First-principles data

In experiments on Co2Ge3Se3 (R3), the volume is 17.86 Å³/atom (diffraction). At the r²SCAN+rVV10 level, Co$_2$Ge$_3$Se$_3$ (R-3) shows a mean atomic volume of 17.6 A^3/atom.

At the r2SCAN meta-GGA level, TiCuP (Pnma) shows a mean atomic volume of 13.0 A^3/atom.

According to r2SCAN meta-GGA, K$_2$Th$_2$P$_3$F (R-3m) has a mean atomic volume of 26.6 A^3/atom.

According to r²SCAN+rVV10, BaAg2Se2 (P63/mmc) has a mean atomic volume of 26.2 A^3/atom.

At the r²SCAN+rVV10 level, Ca$_2$GaSiI (R3m) shows a mean atomic volume of 25.9 A^3/atom.

In experiments on Si3N4 (P63/m), the volume is 10.39 Å³/atom (150 K, diffraction). At the r2SCAN meta-GGA level, silicon nitride (Pnma) shows a mean atomic volume of 10.2 A^3/atom.

At the r2SCAN meta-GGA level, chalcopyrite LiGaTe2 (I-42d) shows a mean atomic volume of 30.1 A^3/atom.

At the r2SCAN meta-GGA level, Pt$_5$Al$_3$ (Pbam) shows a mean atomic volume of 14.5 A^3/atom.

In experiments on Ag2O (Pn-3m), the volume is 17.98 Å³/atom (diffraction). At the HSE06 hybrid DFT level, cuprite-type silver oxide shows a mean atomic volume of 18.3 A^3/atom.

According to r2SCAN meta-GGA, NaTiO(BO$_3$) (P-6c2) has a mean atomic volume of 11.4 A^3/atom.

At the r2SCAN meta-GGA level, Na3PO4 (Pnma) shows a mean atomic volume of 12.6 A^3/atom.

At the r2SCAN meta-GGA level, NaCaBi (P6$_3$/mmc) shows a mean atomic volume of 29.9 A^3/atom.